compound  symmetry  case  experiment  method  remark  cell volume per atom [A^3/atom]
W3VS6Se2  P3m1, #156  -  -  r2SCAN+D3(BJ)  -  18
Ti2Pt2InSb  I-42d, #122  -  -  MACE-MPA-0 (machine-learned potential)  -  20
WInO4  P-3m1, #164  (10-10) biaxial strain, ε = -1%  -  r2SCAN  -  18
AgCu2GaSe4  I-42m, #121  -  -  PET-OMat-S (machine-learned potential)  -  23
Ta5WCo4  P4/mmm, #123  -  -  HSE06  doubtful: a missing or small moment may come from starting with too little spin, or none  14
NbCo2  I41/amd  -  NbCo2 (Fd-3m): volume = 12.95 Å³/atom (diffraction)  PBEsol  -  12
Pd2AgSb  P4/mmm  -  -  MS0  -  17
La4ZnCd2HgSi4  C2, #5  under an applied pressure of 6 GPa  -  PET-OMAD-S (machine-learned potential)  -  22